DFT results

ZrTiSi4 (F222), -0.8% uniaxial strain along [010] | PBE | density of states within about 0.2 eV of the Fermi level 0.357 states/eV per atom | energy relative to the unstrained cell 0.985 meV/atom | uniaxial stress, positive in tension -2.220 GPa
NbPbO<sub>3</sub> (Pm-3m) | PBEsol | density of states within about 0.2 eV of the Fermi level 0.390 states/eV per atom
Ru<sub>2</sub>NbTa (P4/mmm) | PBE | density of states within about 0.2 eV of the Fermi level 0.861 states/eV per atom
CoFe<sub>2</sub>Mn (Cmmm), ε<sub>biax</sub> = +4.5% in the (100) plane | PBEsol | density of states within about 0.2 eV of the Fermi level 1.143 states/eV per atom | mean Fermi velocity 2.536 10⁵ m/s | spin polarisation near the Fermi level 16.21 % | largest spin moment on one atom 2.426 μB | mean in-plane stress, positive in tension 12.48 GPa
Ti<sub>3</sub>NbSi<sub>4</sub> (Pmmm), ε<sub>biax</sub> = +0.75% in the (100) plane | LDA | density of states within about 0.2 eV of the Fermi level 0.565 states/eV per atom | energy relative to the unstrained cell 1.093 meV/atom | mean in-plane stress, positive in tension 1.653 GPa
IrSrBa<sub>2</sub>O<sub>6</sub> (Fm-3m), uniaxially strained by -3% along [001] | PBEsol (remark: not the ground state; doubtful) | density of states within about 0.2 eV of the Fermi level 0.365 states/eV per atom | largest spin moment on one atom 1.321 μB | energy relative to the unstrained cell 0.675 meV/atom
PdCoFe<sub>2</sub> (P4/mmm), at the lattice parameters of Fe<sub>2</sub>CoNi | LDA | density of states within about 0.2 eV of the Fermi level 1.175 states/eV per atom | mean Fermi velocity 3.053 10⁵ m/s | largest spin moment on one atom 2.325 μB
SnGe<sub>5</sub>Si<sub>2</sub> (P3m1), uniaxially strained by -1% along [0001] | GFN1-xTB (tight binding) | density of states within about 0.2 eV of the Fermi level 0.104 states/eV per atom | energy relative to the unstrained cell 0.869 meV/atom | uniaxial stress, positive in tension -1.108 GPa
Cu<sub>4</sub>SbAs (P4mm) | PBE+D3(BJ) | density of states within about 0.2 eV of the Fermi level 0.316 states/eV per atom
NiCoSe<sub>2</sub> (P-3m1), +2% (0001) biaxial strain, out-of-plane dimension fixed | WC | density of states within about 0.2 eV of the Fermi level 0.870 states/eV per atom | mean Fermi velocity 3.225 10⁵ m/s
Cd<sub>3</sub>PBi (Pmm2) | MS2 | density of states within about 0.2 eV of the Fermi level 0.221 states/eV per atom
Bi<sub>6</sub>YNa (P4/mmm), ε<sub>biax</sub> = -3% in the (001) plane | revPBE | density of states within about 0.2 eV of the Fermi level 0.507 states/eV per atom | mean in-plane stress, positive in tension -0.159 GPa
PbLaV2O5 (P4/mmm) | PBEsol | density of states within about 0.2 eV of the Fermi level 0.574 states/eV per atom | spin polarisation near the Fermi level 46.81 % | largest spin moment on one atom 1.060 μB
SrCo2O3 (Cmmm), -0.8% biaxial strain in the (010) plane | PBE | density of states within about 0.2 eV of the Fermi level 0.911 states/eV per atom | spin polarisation near the Fermi level -70.37 % | largest spin moment on one atom 1.462 μB | energy relative to the unstrained cell 1.120 meV/atom | mean in-plane stress, positive in tension -1.121 GPa
NiPt (R-3m) | SCAN | density of states within about 0.2 eV of the Fermi level 0.381 states/eV per atom | mean Fermi velocity 7.649 10⁵ m/s | spin polarisation near the Fermi level -8.27 % | largest spin moment on one atom 1.088 μB [measured: Ni0.5Pt0.5 (alloy, Fm-3m): ordered moment = 0.28 μB (for Ni, magnetic diffuse neutron scattering)]
HfZrBr3Cl3 (P31m), at 1.5 GPa | LDA (remark: doubtful: the average over energy may be far from the value at the Fermi level itself, and can even change the other way) | density of states within about 0.2 eV of the Fermi level 0.345 states/eV per atom